PBEsol run on NbRuNiAl [P4mm] finished: volume = 13.7 Å³/atom
HSE06 run on CdAlSiN₃ [P2₁], biaxial ε∥ = +1.5%, (100) plane finished: longest distance from Al to its first shell of neighbours = 1.934 Å, strain normal to the (100) plane = -0.999 %
HSE06 run on InGaN₂ [P4̄m2], at a pressure of 5 GPa finished: computed band gap = 1.52 eV [experimental value: In0.5Ga0.5N (alloy, wurtzite, P63mc): band gap = 1.75 eV (film, 295 K, optical absorption)]
PET-OMAD-S (machine-learned potential) run on In3Zn [Pm-3m] finished: shear modulus (Hill average) = 8.13 GPa, Young's modulus (Hill average) = 22.94 GPa, elastic constant C11 = 48.70 GPa, elastic constant C12 = 39.43 GPa, elastic constant C44 = 11.85 GPa, Poisson's ratio (Hill average) = 0.410